Calculated properties

| Crystal | Space group | Case | Theory | Remark | Result | measured |
|---|---|---|---|---|---|---|
| Au3Ag2CuIn2 | Cm | (010) surface, 4.5 Å film | HSE06 | - | computed energy gap 0.00 eV | - |
| MgPb2SSe2 | Imm2 | (010) surface, 11.8 Å film | HSE06 | - | electron affinity χ 3.07 eV | - |
| monoclinic MgLa2Y | C2/m | neutral La-site vacancy (VLa) (13-fold site), 32 atoms per supercell, pure elements as reference | HSE06 | doubtful: it includes the strain energy of another functional's geometry | ΔEf 1.90 eV | - |
| CaLa | - | slab model of the (110) surface, ~10 Å slab cut parallel to {100} of the cubic parent structure, with Ba occupying the outermost Ca sites | r2SCAN | - | mean density of states in a window of roughly ±0.2 eV centred on EF 1.495 states/eV per atom | - |
| tetragonal Fe2PtAu | P4/mmm | - | r2SCAN | - | net magnetization 1.65 Bohr magnetons per atom | - |
| ScRuPtSn | I-4m2 | (100) surface, 10.7 Å film | r2SCAN | - | surface formation energy 1.68 J/m² | - |
| monoclinic FeAl5 | P21/m | - | SG4 | - | mean density of states in a window of roughly ±0.4 eV centred on EF 0.374 states/eV per atom | - |
| A15 V3Pd | Pm-3n | - | PBEsol | - | volume 13.4 A^3/atom | volume = 14.07 Å³/atom (diffraction) |